Computed values

At the LDA level, In4TeSeS2 in P3m1 shows a volume per atom of 27.6 Å³/atom.
According to rev-vdW-DF2, ScBN₂ in Cm has a volume per atom of 9.6 Å³/atom.
According to PBE, the indium gold chloride In₂AuCl₃ in P3̄m1 has a volume per atom of 28.7 Å³/atom.
Experiment gives HfSiO4 (I41/amd) a volume of 10.73 Å³/atom (diffraction). At the optB88-vdW level, hafnium orthosilicate in Cmmm shows a volume per atom of 10.4 Å³/atom.
At the PBE level, the lithium lanthanum tin phosphide LiLaSnP₂ in Pmmm shows a volume per atom of 21.3 Å³/atom.
According to PET-OMat-S (machine-learned potential), the potassium titanium tantalum oxide KTi₂TaO₆ in P4mm (external pressure of 5 GPa) (remark: not the ground state) has a volume per atom of 12.4 Å³/atom.
According to PBEsol, AlZrCN in P4/mmm (-1.5% biaxial strain in the (001) plane) has a volume per atom of 10.8 Å³/atom.
At the rVV10 level, SrSnBr4 in P4/nmm shows a volume per atom of 31.8 Å³/atom.
At the PBE+D3(BJ) level, NbAsI in P3m1 shows a volume per atom of 22.9 Å³/atom.
According to MACE-MPA-0 (machine-learned potential), the magnesium copper zinc oxide MgCuZn₂O₄ in Cm has a volume per atom of 12.2 Å³/atom.
According to LDA, ordered RuGe₀.₂₅Si₀.₇₅ in R3 has a volume per atom of 13.0 Å³/atom.
At the SevenNet-l3i5 (machine-learned potential) level, the europium zinc aluminum phosphide EuZnAlP₂ in Cm (remark: doubtful: it relaxed to a cell whose proportions differ from the given one's by over 8%) shows a volume per atom of 20.4 Å³/atom.
At the PBE+U level, the europium iridium phosphide EuIr₉P₅ in P6₃/mmc shows a volume per atom of 16.6 Å³/atom.
According to PBE, Na₂FI in R3̄m has a volume per atom of 23.8 Å³/atom.
According to PBE+D3(BJ), chalcopyrite cadmium silicon arsenide ((001)-plane biaxial strain: +1.5%) has a volume per atom of 24.3 Å³/atom.
According to PBEsol, KRbInAgCl₆ in F4̄3m has a volume per atom of 27.2 Å³/atom.